{"formula": "GeTiO4", "sg": "Cmmm, #65", "xc": "MACE-MPA-0 (machine-learned potential)", "mean atomic volume [Å³ per atom]": 10}
{"formula": "BaLu2MnF10", "sg": "I4/mmm, #139", "xc": "PBE+U", "mean atomic volume [Å³ per atom]": 13}
{"formula": "NiAs-type SnCu", "observed": "volume 19.33 Å³/atom (diffraction)", "xc": "GGA-PBE", "mean atomic volume [Å³ per atom]": 19}
{"formula": "B2 AuMn", "xc": "MS2", "remark": "not the ground state", "mean atomic volume [Å³ per atom]": 16}
{"formula": "Ag2Cu3Cl4Br", "sg": "R3m, #160", "xc": "GGA-PBEsol", "mean atomic volume [Å³ per atom]": 22}
{"formula": "YIn2GaN4", "sg": "I4/mmm", "xc": "PET-OMAD-S (machine-learned potential)", "mean atomic volume [Å³ per atom]": 12}
{"formula": "Si3C2Ge", "sg": "P3m1", "case": "at 20 GPa", "xc": "r²SCAN", "mean atomic volume [Å³ per atom]": 12}
{"formula": "ZrOSe", "sg": "P213, #198", "xc": "r²SCAN", "mean atomic volume [Å³ per atom]": 17}
{"formula": "MgCd2ZnO4", "sg": "Pm, #6", "case": "+2.4% biaxial strain parallel to (001)", "xc": "MACE-MPA-0 (machine-learned potential)", "mean atomic volume [Å³ per atom]": 15}
{"formula": "ordered Ge0.75Sn0.25", "sg": "P-4m2, #115", "xc": "MACE-MPA-0 (machine-learned potential)", "mean atomic volume [Å³ per atom]": 26}
{"formula": "Ge5Si2C", "sg": "P3m1", "case": "-3% uniaxial strain along [11-20]", "xc": "GFN1-xTB (tight binding)", "mean atomic volume [Å³ per atom]": 21}
{"formula": "rock-salt NbC", "sg": "Fm-3m, #225", "observed": "volume 11.16 Å³/atom (diffraction)", "xc": "r2SCAN+rVV10", "mean atomic volume [Å³ per atom]": 11}
{"formula": "PbZnSSe", "sg": "P3m1", "case": "+1.5% uniaxial strain along [0001]", "xc": "LDA", "mean atomic volume [Å³ per atom]": 23}
{"formula": "W5Mo2", "sg": "Fmmm, #69", "case": "+3.6% [010] uniaxial strain", "xc": "GGA-PBEsol", "mean atomic volume [Å³ per atom]": 16}
{"formula": "ZnSnO3", "sg": "R32, #155", "xc": "GGA-PBE", "mean atomic volume [Å³ per atom]": 12}
{"formula": "ordered Al0.5In0.5N", "sg": "P4/nmm, #129", "xc": "GGA-PBE", "mean atomic volume [Å³ per atom]": 11}